In the lab, KCuZrSe3 (Cmcm) shows a band gap of 0.9 eV (powder, diffuse reflectance). Within hybrid DFT (HSE06), KCuZrSe3 [Cmcm, orthorhombic] is found to have a calculated smallest valence-to-conduction band separation at the same k-point of 1.01 eV.
Si3O4NF [Cm, monoclinic] was studied in hybrid DFT (HSE06), where its calculated smallest valence-to-conduction band separation at the same k-point equals 7.04 eV.
Experiment gives Si3N4 (P31c) an optical gap of 5.6 eV (powder, diffuse reflectance edge). alpha-Si3N4 was studied in hybrid DFT (HSE06), where its calculated smallest valence-to-conduction band separation at the same k-point equals 6.20 eV.
Within r²SCAN+rVV10, Sr2PbSe2S [Imm2] is found to have a calculated smallest valence-to-conduction band separation at the same k-point of 2.62 eV.
Within hybrid DFT (HSE06), NaAgY2S4 [P2/m, monoclinic] is found to have a calculated smallest valence-to-conduction band separation at the same k-point of 3.27 eV.
Within hybrid DFT (HSE06), RbBiHgSe3 [Cmcm, orthorhombic] is found to have a calculated smallest valence-to-conduction band separation at the same k-point of 1.84 eV.
LiZnF3 [R3c] was studied in hybrid DFT (HSE06), where its calculated smallest valence-to-conduction band separation at the same k-point equals 7.03 eV.
elpasolite Cs2LiLuCl6 was studied in hybrid DFT (HSE06), where its calculated smallest valence-to-conduction band separation at the same k-point equals 6.77 eV, its crystallographic density Dx equals 3.80 g/cm^3 and its energy relative to competing phases equals -3 meV atom⁻¹.
Within hybrid DFT (HSE06), TiSi5N8 [I-4] is found to have a calculated smallest valence-to-conduction band separation at the same k-point of 4.15 eV.
Within hybrid DFT (HSE06), RbTlI6 [Pmn21, orthorhombic] is found to have a calculated smallest valence-to-conduction band separation at the same k-point of 2.40 eV and a calculated band gap including spin-orbit coupling of 2.13 eV.
In the lab, In2S3 (β, I41/amd) shows a smallest direct gap of 2.03 eV (300 K, optical). Within hybrid DFT (HSE06), In2S3 [P-3m1, trigonal] is found to have a calculated smallest valence-to-conduction band separation at the same k-point of 1.65 eV.
Within hybrid DFT (HSE06), ZrOsTe [F-43m, cubic] is found to have a calculated smallest valence-to-conduction band separation at the same k-point of 0.98 eV.